Simulation summary

## MnCo₃B₄ (manganese cobalt boride) (Pm, no. 6)
r²SCAN results
magnetic polarization J: 0.42 T
spin polarization at the Fermi level: -64 %
expt.: Co0.75Mn0.25B (alloy, Pnma): saturation moment per atom 0.2646 μB (VSM)

## Sr2GaTaO6 (I4/m)
GW (G₀W₀@r2SCAN) results
theoretical direct band gap: 6.32 eV
spectral weight of the quasiparticle peak at the VBM: 0.77
quasiparticle renormalization factor Z at the CBM: 0.82
theoretical E_gap with SO coupling: 6.21 eV
theoretical smallest same-k valence-to-conduction gap with SOC: 6.21 eV

## Li₂PtSi₃ (lithium platinum silicide) (P6₃/mmc, no. 194)
r²SCAN results
unscreened plasma frequency: 1.07 eV
root-mean-square Fermi velocity: 4.56 ×10⁵ m/s
product of electrical resistivity ρ and carrier mean free path λ: 214 ×10⁻¹⁶ Ω m²
minimum plasma frequency: 1.01 eV
largest intraband plasma frequency: 1.16 eV
resistivity × MFP along the best axis: 210 ×10⁻¹⁶ Ω m²

## Cs₂CuPu₃O₁₂ (cesium copper plutonium oxide) (C2/m, no. 12)
r²SCAN results
minimum plutonium–oxygen bond distance d_min: 1.81 angstrom
minimum copper–oxygen bond distance d_min: 1.93 angstrom
minimum cesium–oxygen bond distance d_min: 3.12 angstrom